Computed values

1. anti-CdI2-type Ta2C, uniaxial strain ε = +1% along [0001]: DFT-PBE volume 14.1 Å³/atom [measured: unstrained Ta2C (P-3m1): volume 13.77 Å³/atom (293 K, diffraction)]
2. zinc-blende InP (F-43m), (111) in-plane biaxial strain of +1.5%: Vashishta (force field) volume 25.7 Å³/atom [measured: unstrained InP (F-43m): volume 25.41 Å³/atom (diffraction)]
3. calcite CaCO3 (R-3c), (0001) in-plane biaxial strain of -0.8%: DFT-PBEsol volume 12.1 Å³/atom [measured: unstrained CaCO3 (R-3c): volume 12.25 Å³/atom (297 K, diffraction)]
4. zinc-blende GaAs (F-43m), at 3 GPa: DFT-PBEsol bulk modulus 83 GPa [measured: GaAs (zincblende, F-43m) at ambient pressure: bulk modulus 74.8 GPa]
5. zinc-blende GaP (F-43m): DFT-PBEsol volume 20.1 Å³/atom [measured: volume 20.24 Å³/atom (diffraction)]
6. cubic Re (Fm-3m): DFT (LDA) density of states within about 0.2 eV of the Fermi level 0.838 states/eV per atom, mean Fermi velocity 7.565 10⁵ m/s, Drude plasma energy (mean over directions) 9.932 eV, resistivity times mean free path, ρλ (mean over directions) 4.264 10⁻¹⁶ Ω m², energy relative to the hcp structure 70.91 meV/atom
7. zinc-blende CdTe (F-43m), (001) in-plane biaxial strain of +0.5%: PET-OMat-S (machine-learned potential) volume 36.5 Å³/atom [measured: unstrained CdTe (F-43m): volume 34.01 Å³/atom (diffraction)]
8. hexagonal ScAuGe (P63mc): DFT-PBEsol Drude plasma energy (mean over directions) 1.523 eV, Drude plasma energy (in the basal plane) 1.672 eV, Drude plasma energy (along c) 1.170 eV, resistivity times mean free path, ρλ (mean over directions) 74.49 10⁻¹⁶ Ω m², resistivity times mean free path, ρλ (in the basal plane) 75.27 10⁻¹⁶ Ω m², resistivity times mean free path, ρλ (along c) 73.00 10⁻¹⁶ Ω m²
9. rhombohedral KYS2 (R-3m), (0001) in-plane biaxial strain of -1.5%: PW91 energy relative to the unstrained cell 3.972 meV/atom, mean in-plane stress, positive in tension -1.592 GPa
10. anti-rutile Ti2N, uniaxial strain ε = +0.8% along [110]: CHGNet 0.3.0 (machine-learned potential) energy relative to the unstrained cell 0.537 meV/atom, uniaxial stress, positive in tension 1.614 GPa
11. cubic TaC: DFT-PBEsol (remark: without LO-TO splitting) highest zone-center phonon 563 cm-1
12. cubic PtCu3 (Pm-3m), under 9 GPa pressure: DFT-PBEsol Drude plasma energy (mean over directions) 6.785 eV, resistivity times mean free path, ρλ (mean over directions) 8.270 10⁻¹⁶ Ω m²
13. fcc Pb: DFT (LDA) volume 28.9 Å³/atom [measured: volume 30.32 Å³/atom (diffraction)]
14. tetragonal ordered In0.5Al0.5P (P-4m2): PET-OMAD-S (machine-learned potential) shear modulus (Hill average) 33.83 GPa, Young's modulus (Hill average) 88.00 GPa, elastic constant C11 128.8 GPa, elastic constant C12 35.04 GPa, elastic constant C13 57.75 GPa, elastic constant C33 102.7 GPa
15. Ni3O2 (R-3m): DFT-PBE volume 11.5 Å³/atom
16. half-Heusler LuNiSb (F-43m): rSCAN computed smallest direct gap 1.371 eV